Computed values

formula, symmetry, system, functional, remark, result, measured
2H-GaAgO2, -, -, DFT-PBEsol, doubtful, hole mass (harmonic mean over directions) 1.397 m_e, -
ordered Al0.5In0.5Sb, P-4m2, -, LAK, -, hole mass (harmonic mean over directions) 0.112 m_e; energy of mixing from AlSb and InSb in the F-43m structure 13.84 meV/atom, -
AlBP2, P-4m2, at 5 GPa, DFT-r2SCAN, -, hole mass (harmonic mean over directions) 0.318 m_e, -
AlBPSb, P3m1, at 12 GPa, DFT-PBEsol, -, hole mass (harmonic mean over directions) 0.312 m_e, -
Zn2CdSe2Te, P3m1, -, mBJ, -, hole mass (harmonic mean over directions) 0.357 m_e, -
copper oxide Cu2O, Pn-3m, -, DFT (LDA), -, hole mass (harmonic mean over directions) 0.385 m_e, hole mass = 0.58 m_e (cuprite)
alpha-B, -, -1.6% equibiaxial strain in (10-10), PBEsol+D3(BJ), -, hole mass (harmonic mean over directions) 0.275 m_e, "unstrained B (β-rhombohedral, R-3m): hole mass = 1.8 m_e"
diamond (C), -, "biaxially strained by +2% in the (001) plane, cell otherwise fixed", revPBE, -, hole mass (harmonic mean over directions) 0.334 m_e, "C (diamond, Fd-3m): hole mass = 1.1 m_e (single crystal, 1e+16 carriers per cm³, 300 K, type IIb, p-type, optical)"